Computed values

ceria (CeO2) (space group Fm-3m), [111] axis strained uniaxially by +3% | PBE | total (electronic + ionic) dielectric constant: 32.5 [lab value: unstrained CeO2 (Fm-3m): static permittivity 21.2 (293 K, at 0.5 to 1.5 MHz)]
Ag2Sn3 (space group P-3m1) | PET-OMat-S (machine-learned potential) (remark: doubtful: it relaxed to a cell whose proportions differ from the given one's by over 8%) | E_form: 0.06 eV per atom
Ni3Fe (space group R-3m) | PW91 | magnetization M: 1.12 Bohr magnetons per atom [lab value: Ni3Fe (Cu3Au type, Pm-3m): saturation moment per atom 1.2 μB (ordered, approximate)]
Mg3Cd4O7 (space group R3m), using the Mg3Zn4O7 cell parameters | PBE | mean nearest-neighbour distance: 1.967 angstrom | average distance from the Cd site to its 4 nearest neighbors: 2.077 angstrom
Al2GaP2As (space group P3m1), +1.5% biaxial strain in the (10-10) plane | PBE | unit-cell parameter c: 9.813 angstrom | density: 3.248 g/cm³ | mean nearest-neighbour distance: 2.416 angstrom | shortest Ga nearest-neighbour distance: 2.414 angstrom | maximum distance from Ga to its first-shell neighbors: 2.464 angstrom | (10-10) out-of-plane strain: -0.885 %
TaNbC2 (space group P-6m2) | PET-OMat-S (machine-learned potential) | lowest optical phonon frequency at Γ (imaginary shown as negative): 140.8 cm-1
In2Al3NP4 (space group R3m) | SevenNet-0 (machine-learned potential) | cell volume per atom: 20.6 Å³ per atom
Au2P3 (space group C2/m), [001] axis strained uniaxially by +1.5% | PBEsol | cell volume per atom: 18.6 Å³ per atom [lab value: unstrained Au2P3 (C2/m): volume 18.77 Å³/atom (diffraction)]
ZrS2, sheet, on the lattice of ZrSe2 | PBE | valence band maximum below the vacuum level: 6.64 eV
Sb4S3SeTe2, sheet, +2% uniaxial strain along a shortest lattice vector | PET-OMat-S (machine-learned potential) | lowest optical phonon frequency at Γ (imaginary shown as negative): -30.17 cm-1
Y3NiO6 (space group Cmc21) | PBE+U | magnetization M: 0.30 Bohr magnetons per atom
ZrNbCN (space group P4/mmm) | r2SCAN | elastic stiffness c13: 129.9 GPa | elastic stiffness c33: 522.5 GPa | elastic stiffness c44: 147.2 GPa | ν_H: 0.239 | longitudinal acoustic velocity (polycrystalline average): 8.366 km/s | transverse wave speed c_T in a polycrystalline solid: 4.896 km/s
lonsdaleite Ge, [11-20] axis strained uniaxially by -2.25% | PBEsol (remark: without LO-TO splitting) | top zone-centre optical mode: 294 cm-1 [lab value: unstrained Ge (4-layer polytype, P63/mmc): highest zone-centre phonon 299 cm⁻¹ (powder, Raman)]
VW (space group R-3m) | PBE | density: 12.84 g/cm³ | mean nearest-neighbour distance: 2.653 angstrom | cell parameter a: 2.929 angstrom | unit-cell parameter c: 12.26 angstrom | shortest distance between tungsten and a neighbouring atom: 2.653 angstrom
SnPtS4 (space group C2/m), biaxially strained by +1% in the (100) plane | PBE+D3(BJ) | m_h* (harmonic average over directions): 0.550 m_e | strain energy per atom: 2.075 meV per atom | average in-plane stress (tensile positive): 1.646 GPa
WMoS3Se (space group R3m), biaxially strained by +3% in the (0001) plane | rev-vdW-DF2 | cell parameter a: 3.301 angstrom | unit-cell parameter c: 36.80 angstrom | density: 6.527 g/cm³ | mean nearest-neighbour distance: 2.459 angstrom | shortest Mo nearest-neighbour distance: 2.442 angstrom | maximum distance from Mo to its first-shell neighbors: 2.442 angstrom
GeSSe (space group P3m1) | r²SCAN+D3(BJ) | elastic stiffness c33: 32.55 GPa | elastic stiffness c44: 9.92 GPa
Ga3Al2InN3P3 (space group P31m) | PET-MAD-S 1.6 (machine-learned potential) | bulk modulus K: 116 GPa
Zr4HfO10 (space group R-3m), at 4 GPa | PBEsol | cell parameter a: 3.560 angstrom | unit-cell parameter c: 43.60 angstrom | density: 7.322 g/cm³ | mean nearest-neighbour distance: 2.177 angstrom | shortest Hf nearest-neighbour distance: 2.167 angstrom | maximum distance from Hf to its first-shell neighbors: 2.177 angstrom
Sn (space group P63/mmc) | PBE | cell volume per atom: 36.7 Å³ per atom [lab value: Sn (I41/amd): volume 27.05 Å³/atom (diffraction)]
WSSe (space group P-6m2), biaxially strained by +2% in the (0001) plane | GFN1-xTB (tight binding) | cell volume per atom: 18.5 Å³ per atom
SrCuNiAs2 (space group I-4m2) | PBE | density of states at the Fermi level: 0.377 states/eV per atom
Mn2FeCo (space group Pmm2), under uniaxial strain of +2% in the [001] direction, other dimensions fixed | MACE-MPA-0 (machine-learned potential) | strain energy per atom: 4.311 meV per atom | σ_uniaxial (tensile > 0): 6.307 GPa
PbCdTe2 (space group Pmn21) | PET-MAD-S 1.6 (machine-learned potential) | E_form: -0.45 eV per atom